Formula & Space group & System & Theory & Remark & Result & observed \\
\hline
Co2PdPt4 & I4mm, no. 107 & - & EAM (force field) & - & volume 13.8 Å³ per atom & - \\
Zr2TiS6 & P-31c, no. 163 & - & r²SCAN+rVV10 & - & hole mass (harmonic mean over directions) 0.698 m_e; energy relative to the P-31m order with 67% unlike pairs -0.317 meV/atom & - \\
dizirconium carbide & P-3m1, no. 164 & - & PET-OMat-S (machine-learned potential) & - & bulk modulus 128 GPa & - \\
Ni4IrCu2 & C2/m, no. 12 & - & DFT (PBEsol) & - & volume 11.2 Å³ per atom & - \\
UCo2Ge2 & P4/mmm & - & MACE-MPA-0 (machine-learned potential) & - & volume 15.8 Å³ per atom & UCo2Ge2 (I4/mmm): volume = 15.81 Å³/atom (diffraction) \\
arsenic & Pm-3m, no. 221 & - & r²SCAN+D3(BJ) & doubtful: two programs disagree under rev-vdW-DF2 & volume 19.7 Å³ per atom & As (R-3m): volume = 21.53 Å³/atom (diffraction) \\
Cs2AgAuS2 & P-6m2, no. 187 & - & PET-MAD-S 1.6 (machine-learned potential) & - & elastic constant C44 15.21 GPa; Poisson's ratio (Hill average) 0.335; longitudinal speed of sound in a polycrystal 2.940 km/s; transverse speed of sound in a polycrystal 1.464 km/s; elastic Debye temperature 158.8 K & - \\
Rb2MoOCl5 & I4mm, no. 107 & (110) plane strained biaxially by +1% & hybrid DFT (HSE06) & - & net magnetic moment 0.11 μB per atom & - \\
Bi2Sb4SeTe8 & Cm & +2.4% biaxial strain in the (001) plane & HSE06+D3 & - & volume 33.1 Å³ per atom & - \\
MgZr3N & Pm-3m, no. 221 & - & DFT (r2SCAN) & - & formation energy -0.83 eV per atom & - \\
NiRh7Pd2 & C2, no. 5 & (001) plane strained biaxially by +1.6% & DFT (PBEsol) & - & net magnetic moment 0.09 μB per atom & - \\
Au2In & P6_3/mmc, no. 194 & - & RPA@r²SCAN & - & formation energy -0.14 eV per atom & - \\